Simulation summary

With MS0, we obtain for hexagonal AsLu2Te [No. 194] a mean atomic volume of 24.6 Å^3/atom. With DFT (PBEsol), we obtain for trigonal BiI6KMg [No. 149] (+1.5% biaxial strain parallel to (0001)) a mean atomic volume of 43.3 Å^3/atom. With DFT (PBEsol), we obtain for Pd10SeS7 [P1] a mean atomic volume of 16.5 Å^3/atom. Calculations on monoclinic Ca2O8V3 [No. 12] (+0.75% biaxial strain parallel to (001)) with HSE06 hybrid DFT yield a mean atomic volume of 12.1 Å^3/atom. Calculations on tetragonal NbSe8Ta [No. 89] with PET-OMat-S (machine-learned potential) yield a mean atomic volume of 22.9 Å^3/atom. Calculations on tetragonal Bi5InSr2 [No. 139] (initial structure: Fmmm) with DFT (PBEsol) yield a mean atomic volume of 30.6 Å^3/atom. With MACE-MPA-0 (machine-learned potential), we obtain for cubic GeRu2Si3 [No. 224] a mean atomic volume of 15.8 Å^3/atom. With PET-OMat-S (machine-learned potential), we obtain for Pb3Zn2Se2Te3 [Imm2] a mean atomic volume of 36.4 Å^3/atom. With rVV10, we obtain for orthorhombic Se5Ta2 [No. 59] (-3% biaxial strain parallel to (001)) a mean atomic volume of 31.6 Å^3/atom. Calculations on tetragonal CoFeGe2Y [No. 119] with MACE-MPA-0 (machine-learned potential) yield a mean atomic volume of 16.0 Å^3/atom. With DFT (PBEsol), we obtain for cubic GeP2 [No. 205] a mean atomic volume of 17.4 Å^3/atom. Calculations on orthorhombic SSeTeZn3 [No. 44] (+3% uniaxial deformation along [010]) with DFT (PBEsol) yield a mean atomic volume of 23.3 Å^3/atom. Calculations on trigonal Cu4In3SbSn2 [No. 156] with DFT (PBEsol) yield a mean atomic volume of 19.9 Å^3/atom. Calculations on cubic Kr [No. 225] (under 4.5 GPa) with rVV10 yield a mean atomic volume of 31.3 Å^3/atom. Calculations on orthorhombic Cd2MgO4Sn [No. 44] (under 5 GPa) with r2SCAN meta-GGA yield a mean atomic volume of 14.2 Å^3/atom. Calculations on tetragonal AuPt3Y2 [No. 99] with vdW-DF-cx yield a mean atomic volume of 19.2 Å^3/atom. Calculations on monoclinic CCl2OS [No. 14] with SevenNet-l3i5+D3(BJ) (machine-learned potential) (remark: doubtful: it relaxed to a cell whose proportions differ from the given one's by over 8%) yield a mean atomic volume of 23.1 Å^3/atom. Experimentally, CCl2OS (P21/c) has a volume of 22.16 Å³/atom (130 K, diffraction). With PET-OMAD-S (machine-learned potential), we obtain for Ag2HgSnSTe3 [Cc] a mean atomic volume of 30.4 Å^3/atom. Calculations on orthorhombic Ga2Te5 [No. 36] with rev-vdW-DF2 yield a mean atomic volume of 32.1 Å^3/atom. Calculations on monoclinic Hf2OZr [No. 9] (+1% biaxial strain parallel to (001)) with HSE06 hybrid DFT yield a mean atomic volume of 17.7 Å^3/atom. Calculations on Mn3Al2Sn [Cmmm] with PET-OMat-S (machine-learned potential) yield a mean atomic volume of 14.5 Å^3/atom. With r2SCAN meta-GGA, we obtain for cubic CrCu2Pd [No. 225] (remark: not the ground state) a mean atomic volume of 13.5 Å^3/atom. Calculations on CmPd3 [Pm-3m] with DFT (PBEsol) yield a mean atomic volume of 17.1 Å^3/atom. With PET-MAD-S 1.6 (machine-learned potential), we obtain for orthorhombic CGeSi5Sn [No. 16] (+3% uniaxial deformation along [001]) a mean atomic volume of 19.1 Å^3/atom. Calculations on orthorhombic Co5MnTl6 [No. 65] (+1% biaxial strain parallel to (001)) with r2SCAN meta-GGA (remark: doubtful) yield a mean atomic volume of 17.8 Å^3/atom. Calculations on cubic B6Y [No. 221] with DFT (PBEsol) yield a mean atomic volume of 9.7 Å^3/atom. With PET-OMat-S (machine-learned potential), we obtain for monoclinic InO4Ta (-0.5% biaxial strain parallel to (001)) a mean atomic volume of 12.5 Å^3/atom. In the lab, unstrained InO4Ta (P2/c) shows a volume of 11.98 Å³/atom (diffraction). With SevenNet-0 (machine-learned potential), we obtain for rhombohedral FeMg2O6Pt [No. 148] a mean atomic volume of 11.0 Å^3/atom. With rVV10, we obtain for HgSnSeTe [P3m1] a mean atomic volume of 34.2 Å^3/atom. With mBEEF, we obtain for Ba2SrScTi2O9 [P-3m1] a mean atomic volume of 13.2 Å^3/atom. Calculations on W6CoMn2Ni3 [P4mm] with PET-OMat-S (machine-learned potential) yield a mean atomic volume of 13.6 Å^3/atom. With r2SCAN+D3(BJ), we obtain for zinc blende AlN a mean atomic volume of 10.4 Å^3/atom. As measured, AlN (P63mc) has a volume of 10.43 Å³/atom (diffraction).